{"formula": "WNbGeSi₃", "sg": "No. 38", "case": "(100) biaxial strain, ε = +3.6%", "xc": "DFT (PBEsol)", "theoretical Eg [eV]": 0.00}
{"formula": "HgMgSe2", "sg": "P3m1", "case": "P3m1 order with 38% unlike pairs", "xc": "HSE06@PBE", "theoretical Eg [eV]": 0.89}
{"formula": "BaPbSn2F8", "case": "sheet", "xc": "DFT (PBE)", "a [angstrom]": 4.382, "lattice constant b [angstrom]": 7.736, "mean nearest-neighbour (NN) spacing [angstrom]": 2.242, "vertical distance between the top and bottom atoms [angstrom]": 6.556, "shortest Sn nearest-neighbour distance [angstrom]": 2.047, "longest Sn bond length in the first coordination shell [angstrom]": 2.279}
{"formula": "Pb₂SrBaO₆", "sg": "No. 44", "case": "shear strain of +3% between the [100] and [010] directions", "xc": "PET-MAD-S 1.6 (machine-learned potential)", "elastic strain energy [meV atom⁻¹]": 1.736, "shear stress component [GPa]": 1.217}
{"formula": "layered perovskite Sr2MoO4", "sg": "I4/mmm", "case": "+2.4% uniaxial strain along [100], other dimensions held", "xc": "DFT (PBEsol)", "D(E) averaged from about 0.2 eV below to about 0.2 eV above EF [states/eV per atom]": 0.407, "elastic strain energy [meV atom⁻¹]": 6.830, "σ (uniaxial, tension positive) [GPa]": 6.458}
{"formula": "PbTi₂Ba₃O₉", "sg": "No. 38", "case": "at 8 gigapascals", "xc": "DFT (PBE)", "electron band mass [m_e]": 0.49}
{"formula": "ordered Ga₀.₅In₀.₅Sb", "sg": "No. 156", "xc": "SevenNet-0 (machine-learned potential)", "formation energy [eV atom⁻¹]": -0.12}
{"formula": "brucite-type H₂CdO₂", "case": "-1.5% [0001] uniaxial strain", "xc": "PBE+D3(BJ)", "remark": "without LO-TO splitting", "highest Γ-point phonon frequency [1/cm]": 3683, "expt.": "unstrained H2CdO2 (P-3m1): highest zone-centre phonon 3607 cm⁻¹ (powder, infrared absorption)"}